Calculated properties

## PbSiGe2 (P-4m2, #115), -1.2% uniaxial strain along [100]
DFT (r2SCAN) results
computed band gap: 0.0 eV

## hafnium germanate (P-4m2, #115)
GW (G₀W₀@LDA) results
computed band gap: 2.1 eV

## TiO2-II (Pbcn), +3% biaxial strain in the (010) plane, other dimensions held
mBJ results
computed band gap: 3.0 eV
observed: TiO2 (Pbcn): band gap = 3.18 eV (powder, nanostructure, valence-loss EELS and UV-VIS diffuse reflectance)

## Cd3AlGaSnO8 (Cm, #8)
HSE06@PBE results
computed band gap: 2.1 eV

## ScAlO3 (R32), +2% biaxial strain in the (0001) plane
PBE0 results
computed band gap: 6.6 eV

## Li2VNbO6 (R-3, #148), on the lattice of Li2TaNbO6
DFT (r2SCAN) results
computed band gap: 1.4 eV

## InAlN2 (P3m1), +2% biaxial strain in the (11-20) plane, other dimensions held
HSE06@PBE results
computed band gap: 1.8 eV
observed: Al0.5In0.5N (alloy, wurtzite, P63mc): optical gap = 2.56 eV (film, sputtered on sapphire, degenerate n-type 10^20-10^21 cm-3, Burstein-Moss shifted)

## rocksalt cesium chloride
DFT (PBEsol) results
computed band gap: 4.9 eV
observed: CsCl (Pm-3m): band gap = 8.2 eV

## 1T-tin diselenide
HSE03 results
computed band gap: 0.8 eV
observed: band gap = 1.0 eV (n-type)

## ordered Mg0.25Cd0.75O (P3m1, #156), -1% uniaxial strain along [0001]
HSE06@PBE results
computed band gap: 1.5 eV

## LiAg3Ir2O6 (C2/m, #12)
DFT (r2SCAN) results
computed band gap: 0.0 eV

## Ga2AlN3 (Imm2)
WC results
computed band gap: 2.4 eV
observed: Ga2AlN3 (alloy, P63mc): band gap = 4.09 eV (film, photoluminescence peak)

## ordered ZrBr2.5Cl1.5 (P1, #1), -2.4% biaxial strain in the (010) plane
PBE0@PBE results
computed band gap: 4.9 eV

## ordered Sr0.5Ba0.5TiO3 (Amm2, #38)
WC results
computed band gap: 2.1 eV
observed: Sr0.5Ba0.5TiO3 (alloy, Pm-3m): optical gap = 3.05 eV (film, spin-coated at 5500 rpm on Si, annealed at 850 C, Tauc plot from reflectance)

## WS2 (P63/mmc), +2% biaxial strain in the (0001) plane
GW (G₀W₀@PBEsol) results
computed band gap: 1.3 eV
observed: unstrained WS2 (P63/mmc): band gap = 1.4 eV (bulk, indirect)

## ordered W0.75Mo0.25Te2 (Pmm2, #25), -1.5% biaxial strain in the (010) plane
HSE06@PBE results
computed band gap: 1.1 eV